Simulation summary

GaInPSb [Pmm2], +1% biaxial strain in the (001) plane / MS2 / theoretical band gap: 0.00 eV
LiNbO3 [No. 38] / DFT-HSE06 / theoretical smallest direct gap: 4.760 eV [lab value: LiNbO3 (R3c): smallest direct gap = 4.0 eV (single crystal, 298 K, direct transition)]
BCT-ZnO / DFT-PBEsol / lowest optical phonon at the zone centre (negative if imaginary): 37.86 cm⁻¹
SiC [R3m] / rev-vdW-DF2 / volume: 15.1 Å³ per atom [lab value: SiC (P3m1): volume = 10.34 Å³/atom (diffraction)]
Sc2InAlO6 [R3], -2% biaxial strain in the (0001) plane / SCAN / theoretical smallest direct gap: 4.226 eV
GaAl3O6 [No. 146], biaxially strained by +1.5% in the (11-20) plane, cell otherwise fixed / DFT-PBEsol / energy relative to the unstrained cell: 6.258 meV/atom / mean in-plane stress, positive in tension: 7.807 GPa
Cd2SeS [No. 115] / DFT-PBE / volume: 27.7 Å³ per atom
CoC2N2S2, 2D slab, +6% in-plane uniaxial strain perpendicular to the shortest lattice vector / DFT-PBE / largest spin moment on one atom: 0.818 μB / energy relative to the unstrained cell: 30.13 meV/atom / uniaxial stress, positive in tension: 6.044 N/m
KNaO [No. 216], P = 10 GPa / DFT-PBEsol / volume: 15.0 Å³ per atom
LiRhPtBi [No. 216] / DFT-PBE / mean Fermi velocity: 2.757 10⁵ m/s
YP [Fm-3m] / PET-MAD-S 1.6 (machine-learned potential) / longitudinal speed of sound in a polycrystal: 6.097 km/s / transverse speed of sound in a polycrystal: 3.718 km/s / elastic Debye temperature: 429.8 K
W3Mo2 [Fmmm], -3% biaxial strain in the (001) plane / DFT-PBEsol / volume: 15.0 Å³ per atom
LaGdH6 [R-3m] / PET-OMat-S (machine-learned potential) / shear modulus (Hill average): 35.28 GPa / Young's modulus (Hill average): 91.74 GPa / elastic constant C11: 163.7 GPa / elastic constant C12: 43.77 GPa / elastic constant C13: 20.77 GPa / elastic constant C33: 190.3 GPa
AuCuSn2 [No. 164], ε_biax = -0.8% in the (0001) plane / DFT-PBE / lattice constant a: 4.275 Å / lattice constant c: 5.365 Å / density: 9.736 g/cm³ / mean distance to the nearest neighbour: 2.718 Å / shortest distance from Cu to its first shell of neighbours: 2.683 Å / longest distance from Cu to its first shell of neighbours: 2.753 Å [lab value: unstrained AuCuSn2 (P-3m1): a = 4.26, c = 5.269 Å (single crystal, X-ray diffraction)]
LaBO3 [Pnma], at 3 GPa / DFT-HSE06 / theoretical smallest direct gap: 6.905 eV
Sn2S3Te [No. 5], P = 0.5 GPa / DFT-r2SCAN / longest distance from S to its first shell of neighbours: 2.424 Å / change in volume: -3.998 %
Ti3Ir [No. 223], in the Ti3Hg lattice / DFT-r2SCAN / mean distance to the nearest neighbour: 2.664 Å / mean distance from the Ir site to its 12 nearest neighbours: 2.893 Å
Sr2TaSnO6 [No. 123], P = 10 GPa / DFT-PBE / lattice constant a: 4.029 Å / lattice constant c: 8.127 Å / density: 7.187 g/cm³ / mean distance to the nearest neighbour: 2.170 Å / shortest distance from Ta to its first shell of neighbours: 1.981 Å / longest distance from Ta to its first shell of neighbours: 2.014 Å
Ho2Ni2In [P4/mbm] / DFT-PBE / energy of formation: -0.53 eV per atom
Ge3Pb3C2 [R3m] / DFT-PBE / volume: 22.2 Å³ per atom
BaPbHf2O6 [No. 123], ε_biax = +1.6% in the (001) plane / SevenNet-0 (machine-learned potential) / energy relative to the unstrained cell: 7.768 meV/atom / mean in-plane stress, positive in tension: 5.153 GPa
Ti3SnO8 [No. 12], ε_biax = -1.2% in the (001) plane / PET-OMat-S (machine-learned potential) / volume: 11.1 Å³ per atom
TaVS5 [Pm], at 9 GPa / DFT (LDA) / density: 5.883 g/cm³ / mean distance to the nearest neighbour: 2.245 Å / mean distance from the S site to its first shell of neighbours: 2.331 Å
InSe, 2D slab / HSE06@PBE / electron affinity: 4.02 eV
rock-salt ZrN / revTPSS / volume: 12.0 Å³ per atom [lab value: volume = 11.99 Å³/atom (diffraction)]
ScSnSe2I [I-4m2], +3% uniaxial strain along [001], other dimensions held / DFT-PBE (remark: without LO-TO splitting) / top optical phonon: 236 cm⁻¹
AgLiSO4 [No. 173] / PBEsol+D3 / hole mass (harmonic mean over directions): 3.304 m_e
CuCdNiF6 [No. 163] / PBE+U / largest spin moment on one atom: 1.840 μB
V2HfMoS8 [No. 65] / SCAN / theoretical band gap: 0.00 eV
In6P5As [No. 6], ε_biax = +1% in the (001) plane / PET-OMAD-S (machine-learned potential) / volume: 26.2 Å³ per atom
Ta2O5 [Pmm2], -2% biaxial strain in the (001) plane / DFT-r2SCAN / lattice constant a: 3.763 Å / lattice constant b: 7.187 Å / lattice constant c: 6.285 Å / density: 8.634 g/cm³ / mean distance to the nearest neighbour: 1.917 Å / shortest distance from O to its first shell of neighbours: 1.899 Å [lab value: unstrained Ta2O5 (α, orthorhombic (low)): density = 8.3 g/cm³]
Hf2Ti2C3N [No. 166] / DFT-PBEsol / lattice constant a: 3.148 Å / lattice constant c: 30.50 Å / density: 9.569 g/cm³ / mean distance to the nearest neighbour: 2.205 Å / shortest distance from Hf to its first shell of neighbours: 2.211 Å / longest distance from Hf to its first shell of neighbours: 2.279 Å